AlCMn3 (space group Pm-3m), ferromagnetic configuration by GGA-PBEsol => net magnetic moment μ 0.75 μ_B/atom [lab value: AlCMn3 (Pm-3m): net moment 0.72 μB/atom (extrapolated to 0 K, from the saturation magnetisation, on an induction-melted alloy)]
LaTiO3 (lanthanum titanium trioxide) (space group P3m1), in the LaLuO3 lattice by GGA-PBE => net magnetic moment μ 0.20 μ_B/atom [lab value: unstrained LaTiO3 (phase not stated): saturation moment per atom 0.0014 μB (polycrystal, 4.2 K, weak ferromagnet, approximate value)]
MnFePd3Ni3 (space group Pmmm), +2.4% uniaxial strain along [010], other dimensions held by r²SCAN => net magnetic moment μ 1.30 μ_B/atom
Fe6Ge6Sc (space group P6/mmm), magnetic moments reversed on every other (0001) plane by GGA-PBE => net magnetic moment μ 0.00 μ_B/atom
Co2Mo (space group Fd-3m), under biaxial strain of +2.4% in the (001) plane by LDA => net magnetic moment μ 0.00 μ_B/atom
GePd4V (space group P-6m2) by GGA-PBEsol => net magnetic moment μ 0.29 μ_B/atom
Ca3CrN3 (space group P63/m), at 5 GPa by LDA => net magnetic moment μ 0.00 μ_B/atom
CrBr3 (chromium tribromide), two-dimensional crystal, +0.5% equibiaxial in-plane strain by optB86b-vdW => net magnetic moment μ 0.75 μ_B/atom